DFT results

Task: estimate the DFT-r2SCAN result for YbYSn4 in Amm2, no. 38.
Answer: net magnetization 0.00 μB/atom

Q: What does DFT-r2SCAN give for Zr4Ti3GeO16 in P1, no. 1?
A: The net magnetization is 0.00 μB/atom.

Q: What does DFT-PBEsol give for Li2WO4 in P-1, no. 2?
A: The net magnetization is 0.00 μB/atom.

Q: What does DFT-r2SCAN give for CsB6 in Pm-3m?
A: The net magnetization is 0.00 μB/atom.

Task: estimate the DFT-r2SCAN result for YIrP in P213, no. 198.
Answer: net magnetization 0.00 μB/atom

Q: What does DFT-r2SCAN give for ThZr(CN2)N2 in P3m1, no. 156?
A: The net magnetization is 0.00 μB/atom.

Task: estimate the DFT-r2SCAN result for CaGeN2 in I-42d, no. 122.
Answer: net magnetization 0.00 μB/atom

Q: What does r²SCAN+rVV10 give for WSe2 in P-6m2, no. 187?
A: The net magnetization is 0.00 μB/atom.

Task: estimate the DFT-HSE06 result for ThZnAs2 in P3m1, no. 156.
Answer: net magnetization 0.00 μB/atom

Q: What does DFT-r2SCAN give for ThBe2Ge2 in I4/mmm, no. 139?
A: The net magnetization is 0.00 μB/atom.

Task: estimate the r²SCAN+rVV10 result for TiTe in P63/mmc, no. 194.
Answer: net magnetization 0.00 μB/atom

Task: estimate the DFT-r2SCAN result for CuZnAl in P-3m1, no. 164.
Answer: net magnetization 0.00 μB/atom

Task: estimate the DFT-PBEsol result for Mg3Tl in Fm-3m, no. 225.
Answer: net magnetization 0.00 μB/atom

Q: What does DFT-r2SCAN give for LaYb3Pd4 in Im-3m, no. 229 (remark: the magnetic order is undecided)?
A: The net magnetization is 0.09 μB/atom.

Q: What does DFT-r2SCAN give for FeAu3 in P4/mmm, no. 123?
A: The net magnetization is 0.00 μB/atom.
Experiment gives FeAu3 (alloy, Fm-3m) a saturation moment per atom of 0.725 μB.

Task: estimate the DFT-r2SCAN result for chalcopyrite LiGaTe2 in I-42d, no. 122.
Answer: net magnetization 0.00 μB/atom